DFT results

Task: estimate the DFT-PBEsol result for NaH₂OCl [Cmcm] (P = 1.5 GPa).
Answer: lattice parameter a 7.815 Å, lattice parameter b 8.136 Å, lattice parameter c 8.154 Å, mass density 1.959 g/cm^3, mean nearest-neighbor separation 1.475 Å and shortest bond length from O to its first coordination sphere 0.995 Å

Task: estimate the DFT-PBE result for Sn₃Si₂GeS₁₂ [P2] (P = 2.5 GPa) (remark: doubtful).
Answer: reciprocal of the direction-averaged inverse hole effective mass 1.145 mₑ

Task: estimate the DFT (LDA) result for zinc-blende indium mononitride.
Answer: bulk modulus K 147 GPa
Experiment gives InN (wurtzite, P63mc) a bulk modulus of 125 GPa (X-ray diffraction).

Task: estimate the DFT (r2SCAN) result for caesium silver bismuth iodide [P4/mmm].
Answer: lattice parameter a 6.076 Å, lattice parameter c 12.40 Å, mass density 4.875 g/cm^3 and mean nearest-neighbor separation 3.235 Å

Q: What does DFT (LDA) give for dipotassium hexafluorotitanate [P-3m1]?
A: The volume is 13.2 Å³ per atom.
In the lab, it shows a volume of 14.63 Å³/atom (diffraction).

Q: What does DFT-PBEsol give for Co₂Pd₃Si₁₀ [I4/mmm]?
A: The lattice parameter a is 3.820 Å, the lattice parameter c is 29.44 Å, the mass density is 5.550 g/cm^3, the mean nearest-neighbor separation is 2.379 Å, the shortest bond length from Co to its first coordination sphere is 2.287 Å and the maximum first-shell bond length around cobalt is 2.337 Å.

Task: estimate the DFT-PBEsol result for PbSiCSn [Cm] (P = 0.5 GPa).
Answer: lattice parameter b 3.215 Å, mean nearest-neighbor separation 2.260 Å, shortest bond length from C to its first coordination sphere 1.861 Å and maximum first-shell bond length around carbon 1.892 Å

Q: What does DFT-PBE give for scandium(III) phosphate [I-4] (+2.4% biaxial (001) strain at constant perpendicular cell length)?
A: The mean nearest-neighbor separation is 1.633 Å, the shortest bond length from O to its first coordination sphere is 1.559 Å and the maximum first-shell bond length around oxygen is 1.559 Å.

Task: estimate the DFT-PBE result for AgAl [P-6m2] (+2.4% (0001) biaxial strain).
Answer: volume 17.4 Å³ per atom
In experiments on unstrained AgAl (R-3m), the volume is 17.18 Å³/atom (diffraction).

Q: What does PET-OMAD-S+D3(BJ) (machine-learned potential) give for β-antimony dioxide [C2/c] (ε_[100] = -3%, uniaxial)?
A: The lowest ω_opt(Γ) (< 0 if imaginary) is 86.91 cm-1.

Task: estimate the DFT (r2SCAN) result for HgGaTe₂ [R-3m] (in the InGaTe₂ lattice).
Answer: average Fermi velocity 11.25 10⁵ m/s

Task: estimate the GFN1-xTB (tight binding) result for ordered GaP₀.₂₅As₀.₇₅ [Amm2] (under uniaxial strain of +3.6% in the [100] direction, other dimensions fixed).
Answer: strain energy 9.430 meV atom⁻¹ and uniaxial normal stress (compression negative) 3.420 GPa

Task: estimate the PET-MAD-S 1.6 (machine-learned potential) result for PtGa4 [Ccce] (remark: doubtful: it relaxed to a cell whose proportions differ from the given one's by over 8%).
Answer: formation energy from the elements -0.33 eV per atom

Task: estimate the DFT-PBEsol result for GaAl₂ [I4/mmm] (P = 4 GPa).
Answer: density of states N(E) averaged over approximately EF ± 0.2 eV 0.329 states/eV per atom and average Fermi velocity 13.35 10⁵ m/s

Q: What does rigid-ion Morse (force field) give for SnSi₂O₆ [C2] (ε_[100] = +3%, uniaxial)?
A: The volume is 15.1 Å³ per atom.

Task: estimate the DFT (LDA) result for perovskite CdVO3 [Pnma].
Answer: total magnetic moment per atom 0.00 Bohr magnetons per atom